DFT results

r²SCAN, harmonic run on Ba(BF4)F (space group Pmn21) finished: r2SCAN wavenumber of the lowest Γ-point optical phonon (negative when imaginary) = -16 1/cm, ω_max(Γ) (r2SCAN, no LO-TO splitting) = 1167 1/cm, lowest cell-doubling phonon frequency (r2SCAN, negative if imaginary) = 18 1/cm, upper limit of the r2SCAN phonon spectrum = 1246 1/cm
GGA-PBEsol run on Ta4W(2 1 0) surface (space group I4/m) finished: work function = 4.55 eV
HSE06 run on CuZn2InSe4 (space group I-42m) finished: calculated smallest direct gap = 1.48 eV
r²SCAN run on cubic strontium titanium trioxide (space group Pm-3m) finished: average volume per atom = 11.9 Å³ per atom; vs measured: volume 11.91 Å³/atom (diffraction)
first-order quasi-harmonic phonons in HSE06 (with r²SCAN's k-mesh correction) run on NaHf4N5 (space group Immm) finished: quasi-harmonic atomic volume at 300 K (HSE06) = 11.81 Å³ per atom, absolute ratio of negative- to positive-Grüneisen mode contributions to thermal expansion at 300 K (HSE06) = 0.00 %
r²SCAN+DMFT at 600 K with no U on the anions, paramagnetic, from the conductivity under 0.5 eV run on Ti6SiN4 (space group Cmcm) finished: DMFT plasma energy from the partial conductivity sum rule with a cutoff of 0.5 eV = 4.30 eV
Boltzmann equation in r²SCAN run on MgB4 (magnesium tetraboride) (space group Pnma) finished: fraction of the phonon thermal conductivity carried by interband tunneling at 300 K (r2SCAN BTE) = 4.35 %, highest-to-lowest directional ratio of lattice thermal conductivity κl at 300 K obtained by solving the BTE with r2SCAN force constants = 1.68, smallest principal value of the lattice thermal conductivity tensor at 300 K from the Boltzmann transport equation with r²SCAN = 10.03 W/m-K, mean fractional phonon linewidth at T = 300 K from r²SCAN Boltzmann transport calculations = 1.12 %, r2SCAN BTE lattice thermal conductivity at 300 K, averaged over x, y and z = 12.98 W/m-K
r²SCAN run on Ba9Ge4O (space group I4/m) finished: bulk modulus B0 = 27 GPa
HSE06 run on SrNd2O4 (space group Fd-3m) (remark: 4f levels left out) finished: calculated smallest direct gap = 5.08 eV, calculated band gap in the presence of spin-orbit coupling = 5.00 eV
r²SCAN+U with independent particles and r²SCAN+U's gap run on KGdCuO3 (space group C2/m) finished: difference in optical absorption threshold between polarizations = 1.00 eV, electronic contribution to the relative permittivity at the independent-particle level = 4.97, linear absorption coefficient at a wavelength of 589 nm = 27.55 per μm, photovoltaic efficiency limit for an absorber thickness of 50 nm = 16.9 %
HSE06 run on Ho2PoS2 (space group Immm) finished: density = 6.55 g/cm³, ΔE vs. competing phases = 10 meV atom⁻¹
vdW-DF3-opt2 run on BiMoO4 (space group Pnna) finished: average volume per atom = 13.5 Å³ per atom
HSE06 run on MgAl2O4 spinel (space group Fd-3m), temperature: 300 finished: component of the lattice thermal conductivity tensor along c at 300 K (DFT-HSE06, BTE) = 36.10 W/m-K; vs measured: thermal conductivity 14.6 W/(m K) (spinel, 298 K)
r²SCAN, with a whole hole run on Cu2GaAlS4 (space group I-4), element: S, hole: whole finished: energy of the first inflection in the sulfur K-edge XANES in the full core-hole (FCH) approximation = 2471.9 eV, position of the first S K-edge XANES peak (full core hole) = 2475.3 eV, absorption cross-section at the first S K-edge peak with a full core hole = 0.150 Mb, energy of the strongest S K-edge peak (full core hole) = 2475.3 eV
Boltzmann equation in r²SCAN, with Cd's mass set to 65.4 run on CdAsP (space group Pna2_1), temperature: 300, mass of: Cd, mass: 65.4 finished: off-diagonal share of the phonon thermal conductivity at 300 K from r2SCAN Boltzmann transport with one atomic species assigned a different mass = 0.95 %, relative weight of four-phonon processes in the scattering of heat-conducting phonons at 300 K after changing the mass of one atomic species (r2SCAN Boltzmann transport) = 9.1 %, phonon mean free path at 50% cumulative lattice thermal conductivity at 300 K (BTE, r2SCAN, one element's mass changed) = 199.6 nm, lattice thermal conductivity along the a axis at 300 K from the Boltzmann transport equation in r2SCAN with the atomic mass of one element changed = 7.65 W/m-K, phonon thermal conductivity along the b axis at T = 300 K from r²SCAN Boltzmann transport calculations with the mass of one atomic species modified = 8.33 W/m-K, κL along c at 300 K (r2SCAN BTE, mass of one atomic species changed) = 8.85 W/m-K
r²SCAN run on Hf4C3Sb (space group P6_3/mmc) finished: charge-current spin polarization Pj (majority spin positive) = 0.00 %, lowest plasma frequency ωp along any direction = 2.75 eV, free-carrier plasma frequency along the direction where it is highest = 4.90 eV, ρλ product = 19.9 10⁻¹⁶ Ω m², ρλ along the best axis = 16.0 10⁻¹⁶ Ω m², resistivity–mean free path product along the least favorable axis = 38.8 10⁻¹⁶ Ω m²
r²SCAN run on AgCrSe2 (silver chromium diselenide) (space group R3m) finished: bulk modulus B0 = 71 GPa; vs measured: bulk modulus 57.8 GPa (roughly, at room temperature, from ultrasonic speeds of sound)
r²SCAN run on La2Pd12As7 (space group P-3) finished: average volume per atom = 17.4 Å³ per atom
HSE06 run on pyrochlore Ho2Hf2O7 (remark: 4f levels left out) finished: calculated smallest direct gap = 4.56 eV
r²SCAN+rVV10 run on simmonsite (Na2LiAlF6), (0 1 1) facet finished: surface energy = 0.70 J/m2
r²SCAN run on HfMoTc2(3 3 1) surface (space group Fm-3m) finished: surface energy = 3.03 J/m2
r²SCAN run on Zr6CuPb2(11-21) surface (space group P-62m) finished: surface energy = 1.54 J/m2
r²SCAN run on beta′-AgZn(2 2 1) surface (space group Pm-3m) finished: surface energy = 1.09 J/m2
r²SCAN run on Er4Ni3Ga (space group Pmm2) finished: density = 9.55 g/cm³, ΔE vs. competing phases = 25 meV atom⁻¹, density of states at the Fermi level = 0.56 per eV per atom